{"formula": "Al2Mo", "sg": "Fm-3m", "case": "on the lattice of Al2Cu", "xc": "GGA-PBE", "lowest zone-centre optic mode frequency (negative when imaginary) [1/cm]": 314.9}
{"formula": "rhombohedral CdHfBi2", "sg": "R-3m", "xc": "PET-OMat-S (machine-learned potential)", "lowest zone-centre optic mode frequency (negative when imaginary) [1/cm]": 12.66}
{"formula": "LiTlSnP2", "sg": "P-4m2", "xc": "MACE-MPA-0 (machine-learned potential)", "lowest zone-centre optic mode frequency (negative when imaginary) [1/cm]": 36.02}
{"formula": "hexagonal Na2SeO", "sg": "P63mc", "xc": "SevenNet-l3i5 (machine-learned potential)", "lowest zone-centre optic mode frequency (negative when imaginary) [1/cm]": -36.05}
{"formula": "tetragonal ZrTaC2", "sg": "P4/mmm", "case": "+6.75% shear strain between [001] and [110]", "xc": "GGA-PBE", "lowest zone-centre optic mode frequency (negative when imaginary) [1/cm]": 175.7}
{"formula": "hexagonal Pd3Si2", "sg": "P-6m2", "xc": "AM05", "lowest zone-centre optic mode frequency (negative when imaginary) [1/cm]": -67.12}
{"formula": "α-cristobalite GeO2", "xc": "GGA-PBEsol", "lowest zone-centre optic mode frequency (negative when imaginary) [1/cm]": 71.32, "mean clamped-ion dielectric constant": 2.960, "direction-averaged n(0)": 1.720, "refractive index difference n_e − n_o": -0.008, "measured": "GeO2 (P42/mnm): electronic permittivity 4.4 (along c); GeO2 (hexagonal, P3121): size of the birefringence 0.04; GeO2 (quartz, P3121): refractive index 1.735"}
{"formula": "trigonal PtZnGa2", "sg": "P-3m1", "xc": "PET-OMAD-S (machine-learned potential)", "lowest zone-centre optic mode frequency (negative when imaginary) [1/cm]": 83.95}
{"formula": "WS2", "sg": "P63/mmc", "case": "+2.4% biaxial strain in the (0001) plane", "xc": "optB88-vdW", "lowest zone-centre optic mode frequency (negative when imaginary) [1/cm]": 26.84}
{"formula": "epsilon-FeSi", "case": "-1% biaxial strain in the (111) plane", "xc": "PET-MAD-S 1.6 (machine-learned potential)", "lowest zone-centre optic mode frequency (negative when imaginary) [1/cm]": 208.1}
{"formula": "rhombohedral InGaO3", "sg": "R-3", "xc": "SevenNet-l3i5+D3(BJ) (machine-learned potential)", "lowest zone-centre optic mode frequency (negative when imaginary) [1/cm]": 130.7}
{"formula": "trigonal Sn2CGe", "sg": "P3m1", "xc": "GGA-PBE", "lowest zone-centre optic mode frequency (negative when imaginary) [1/cm]": 46.42}
{"formula": "monoclinic Al4AsPSb2", "sg": "Pm", "case": "at 1.5 GPa", "xc": "GGA-PBE", "lowest zone-centre optic mode frequency (negative when imaginary) [1/cm]": 57.74}
{"formula": "Ga4AlBN6", "sg": "P3m1", "xc": "PET-MAD-S 1.6 (machine-learned potential)", "lowest zone-centre optic mode frequency (negative when imaginary) [1/cm]": 83.12}
{"formula": "wurtzite CdSe", "sg": "P63mc", "case": "+3% uniaxial strain along [11-20]", "xc": "GGA-PBE", "lowest zone-centre optic mode frequency (negative when imaginary) [1/cm]": 34.71}
{"formula": "tetragonal Ag2SnBr4Cl2", "sg": "I4/mmm", "xc": "MACE-MPA-0 (machine-learned potential)", "remark": "doubtful: it relaxed to a cell whose proportions differ from the given one's by over 8%", "lowest zone-centre optic mode frequency (negative when imaginary) [1/cm]": -93.56}
{"formula": "orthorhombic SnF2Br2", "sg": "Cmmm", "case": "-2.4% biaxial strain in the (010) plane", "xc": "r²SCAN+D3(BJ)", "lowest zone-centre optic mode frequency (negative when imaginary) [1/cm]": 46.72}
{"formula": "AgSbS2", "sg": "R3m", "xc": "GGA-PBE", "lowest zone-centre optic mode frequency (negative when imaginary) [1/cm]": 20.09}
{"formula": "PdPt3Se3Te", "sg": "Pm", "xc": "MACE-MPA-0 (machine-learned potential)", "lowest zone-centre optic mode frequency (negative when imaginary) [1/cm]": 33.55}
{"formula": "Hg3S2Te", "sg": "P3m1", "xc": "Stillinger-Weber (force field)", "lowest zone-centre optic mode frequency (negative when imaginary) [1/cm]": 37.25}
{"formula": "AuBr", "sg": "P42/ncm", "case": "+2.4% biaxial strain in the (001) plane, other dimensions held", "xc": "PBE+D3(BJ)", "lowest zone-centre optic mode frequency (negative when imaginary) [1/cm]": 19.17, "mean clamped-ion dielectric constant": 5.681, "direction-averaged n(0)": 2.384}
{"formula": "trigonal TiSiC2", "sg": "P3m1", "xc": "MACE-MPA-0 (machine-learned potential)", "lowest zone-centre optic mode frequency (negative when imaginary) [1/cm]": 52.08}
{"formula": "tetragonal CuBiTe2", "sg": "P-4m2", "xc": "SevenNet-0 (machine-learned potential)", "lowest zone-centre optic mode frequency (negative when imaginary) [1/cm]": 30.38}
{"formula": "orthorhombic ordered GaP0.5As0.5", "sg": "Pmn21", "case": "+1% biaxial strain in the (001) plane", "xc": "GGA-PBEsol", "lowest zone-centre optic mode frequency (negative when imaginary) [1/cm]": 72.71}
{"formula": "fluorite MgF2", "sg": "Fm-3m", "xc": "GGA-PBE", "lowest zone-centre optic mode frequency (negative when imaginary) [1/cm]": 226.5, "mean clamped-ion dielectric constant": 2.144, "direction-averaged n(0)": 1.464, "refractive index difference n_e − n_o": 0.000, "measured": "MgF2 (P42/mnm): refractive index 1.35 (infrared), size of the birefringence 0.012 (single crystal, green light, optically positive); MgF2 (rutile, P42/mnm): electronic permittivity 1.9"}
{"formula": "9R Li", "case": "-1% uniaxial strain along [0001]", "xc": "GGA-PBEsol", "lowest zone-centre optic mode frequency (negative when imaginary) [1/cm]": 94.35}
{"formula": "cubic MgLa2S4", "sg": "Fd-3m", "case": "at 1.5 GPa", "xc": "PET-OMat-S (machine-learned potential)", "lowest zone-centre optic mode frequency (negative when imaginary) [1/cm]": 21.80}
{"formula": "monoclinic ZrGeO4", "sg": "P2/c", "xc": "CHGNet 0.3.0 (machine-learned potential)", "lowest zone-centre optic mode frequency (negative when imaginary) [1/cm]": 111.0}
{"formula": "rhombohedral SrAl2HfO6", "sg": "R32", "xc": "GGA-PBE", "lowest zone-centre optic mode frequency (negative when imaginary) [1/cm]": -225.0}
{"formula": "tetragonal SrZrO3", "sg": "P4mm", "xc": "GGA-PBEsol", "lowest zone-centre optic mode frequency (negative when imaginary) [1/cm]": 61.52, "mean clamped-ion dielectric constant": 4.561, "direction-averaged n(0)": 2.136, "refractive index difference n_e − n_o": -0.019}
{"formula": "HfSnS4", "case": "sheet", "xc": "r²SCAN", "lowest zone-centre optic mode frequency (negative when imaginary) [1/cm]": 48.98}
{"formula": "orthorhombic ordered Ge0.25Si0.75O2", "sg": "Immm", "case": "+3% biaxial strain in the (010) plane, other dimensions held", "xc": "PET-OMat-S (machine-learned potential)", "lowest zone-centre optic mode frequency (negative when imaginary) [1/cm]": 86.42}